DFT results

According to HSE06, rhombohedral Lu2GeSe (R-3m, #166) has a lowest q = 0 optical phonon frequency ν_opt (minus sign if imaginary) of 91.82 cm-1.

At the r²SCAN level, brannerite-type ZnV2O6 (C2/m, #12) (+2% axial strain along [001] at fixed cross-section) shows a calculated smallest direct gap of 2.556 eV. In experiments on unstrained ZnV2O6 (C2/m), the smallest direct gap is 2.6 eV (powder, diffuse reflectance).